Simulation summary

crystal, symmetry, case, measured, theory, result
ordered SnS1.5Se0.5, -, "atomically thin sheet, uniaxial Δa/a_0 = +6% at fixed transverse dimensions, with a the shortest lattice vector", -, DFT (LDA), ionization potential (IP) 6.77 eV
CdO, -, sheet, -, DFT-PBE, average distance from each atom to its closest neighbor 2.243 Å; thickness excluding van der Waals radii 0.286 Å; a-axis length 4.476 Å; mean distance between the cadmium site and the 4 closest atoms 2.243 Å
Sr4Bi3, #220, -, a = 10.101 Å (diffraction), DFT-PBEsol, a-axis length 10.04 Å; crystal density 6.414 g/cm3; average distance from each atom to its closest neighbor 3.368 Å; shortest Sr nearest-neighbour distance 3.368 Å; longest Sr–neighbour distance in the first coordination sphere 3.842 Å
Zn2PbSn, #6, -, -, revPBE, atomic volume 23.7 Å³/atom